Calculated properties

La1 Ni2 P2 [#139], +1% uniaxial deformation along [110] by SCAN (remark: doubtful: it relaxed to a cell whose proportions differ from the given one's by over 8%) -> volume 16 A^3/atom [measured: unstrained La1 Ni2 P2 (I4/mmm): volume = 15.47 Å³/atom (diffraction)]
Cd3 Pt3 Sn2 [#6], +1% uniaxial deformation along [001] by PET-OMAD-S (machine-learned potential) -> volume 19 A^3/atom
wurtzite aluminum phosphide [#186] by PET-OMAD-S (machine-learned potential) -> volume 20 A^3/atom
Fe3 Sn2 V3 [#187], +1.5% uniaxial deformation along [0001] by PET-OMat-S (machine-learned potential) -> volume 15 A^3/atom
As1 B1 Ga1 N1 [#187] by r2SCAN+D3(BJ) -> volume 17 A^3/atom
Ge1 Ta1 [#216], under 4 GPa by PBEsol -> volume 23 A^3/atom
Br3 Cl3 K2 Ru1 [#160] by PET-OMat-S (machine-learned potential) -> volume 30 A^3/atom
Hg1 Mg1 O8 W2 [#3] by SevenNet-0 (machine-learned potential) -> volume 13 A^3/atom
S3 Se4 Te1 W4 [#156] by r2SCAN+D3(BJ) -> volume 20 A^3/atom
MoAg [Cmmm], +1% biaxial strain in the (100) plane by MACE-MPA-0 (machine-learned potential) -> volume 17 A^3/atom
low cristobalite (silica) by MACE-MPA-0 (machine-learned potential) -> volume 16 A^3/atom [measured: volume = 14.27 Å³/atom (diffraction)]
Ge1 O6 Si2 [#21], +1.2% equibiaxial strain in (100) by r2SCAN -> volume 15 A^3/atom